monoclinic Pt4CuGa (C2/m) by r2SCAN+SOC => average volume per atom 14 Å^3/atom
Ca4Au3Zn (Pmm2) by r2SCAN+rVV10 => average volume per atom 25 Å^3/atom
monoclinic FrAgSnCl4F2 (C2) by DFT-HSE06 => average volume per atom 31 Å^3/atom
tetragonal CdIn2SnAs4 (I-42m) by PBEsol+D3(BJ) => average volume per atom 27 Å^3/atom
tetragonal MnAgAl2 (P4/mmm) by PET-OMat-S (machine-learned potential) => average volume per atom 15 Å^3/atom
NaCNS (Pnma) by PET-MAD-S 1.6 (machine-learned potential) => average volume per atom 19 Å^3/atom [expt.: volume 19.36 Å³/atom (diffraction)]
rhombohedral Li3MoO3F3 (R3) by DFT-HSE06 => average volume per atom 10 Å^3/atom
half-Heusler ZrIrAs by DFT-PBEsol => average volume per atom 19 Å^3/atom
SrFeN2 (Cmce) by DFT-r2SCAN => average volume per atom 14 Å^3/atom
cubic Sr2InSn (Fm-3m) by DFT-PBEsol => average volume per atom 32 Å^3/atom
monoclinic ordered Mo0.75W0.25Se1.5S0.5 (Cm) by MACE-MPA-0+D3(BJ) (machine-learned potential) => average volume per atom 20 Å^3/atom
rhombohedral ordered Hf3Nb3Sn1.5Si0.5 (R-3) by DFT-PBEsol => average volume per atom 19 Å^3/atom
monoclinic Ba3Zn2P4 (C2/m) by SevenNet-l3i5 (machine-learned potential) => average volume per atom 26 Å^3/atom
triclinic ordered Zn0.5Cd0.5Sn0.5Ge0.5As2 (P1) by DFT-PBEsol => average volume per atom 25 Å^3/atom
triclinic MgCd2Te2Se (P1) by DFT-HSE06 => average volume per atom 32 Å^3/atom
rhombohedral Mn2Fe4Ni (R-3m) by DFT-r2SCAN => average volume per atom 10 Å^3/atom